First-principles data

compound; symmetry; case; theory; result; experiment
Ag₃CuCo₂Sn₂; Amm2, no. 38; [100] axis strained uniaxially by -1.5%; CHGNet 0.3.0 (machine-learned potential); "E(ε) − E(0) 0.988 meV per atom; uniaxial normal stress (compression negative) -1.291 GPa"; -
BiO₂ (dibismuth tetroxide); P4₂/mnm, no. 136; -; r2SCAN; mean atomic volume 15.4 Å^3/atom; BiO2 (P21/m): volume 23.80 Å³/atom (298 K, diffraction)
Ge₂InNbO₆; Amm2, no. 38; -; PBE; mean atomic volume 14.8 Å^3/atom; -
Cd₄SSeTe₂; Pm, no. 6; pressurized to 1 GPa; PET-MAD-S 1.6 (machine-learned potential); mean atomic volume 30.3 Å^3/atom; -
LaFe₄P₁₂; Im3̄, no. 204; -; r2SCAN; calculated bandgap 0.00 eV; band gap 0 eV (a metal, no gap)
HfZrN₂; P4/mmm, no. 123; 67% unlike-species pairs, P4/mmm ordering; PBEsol; mean atomic volume 11.6 Å^3/atom; -
TiTaRu₂; P4/mmm, no. 123; [001] axis strained uniaxially by +1%; PBEsol; "DOS near EF (about ±0.2 eV) 0.784 states/eV per atom; mean Fermi velocity ⟨vF⟩ 3.319 10⁵ m/s; E(ε) − E(0) 0.448 meV per atom; uniaxial normal stress (compression negative) 1.534 GPa"; -
Pd₉Al₂Ge; P3̄m1, no. 164; -; PBEsol; ΔEf -0.55 eV per atom; -
HgC2Se2; Pc; -; PBEsol; "crystal density 4.867 g/cm³; ⟨dNN⟩ 1.718 Å; lattice parameter a 5.016 Å; b lattice parameter 6.509 Å; c 8.185 Å; β (conventional cell) 102.3 °"; -
HfVH₃; Cmcm, no. 63; -; PBE; magnetic moment per atom 0.12 μB/atom; -
MgZn₂O₃; P3m1, no. 156; -0.75% isotropic strain within the (0001) plane; PBE; "E(ε) − E(0) 1.161 meV per atom; average in-plane stress (tensile positive) -1.850 GPa"; -
TiSnSe₄; -; sheet; PBEsol; workfunction 5.85 eV; -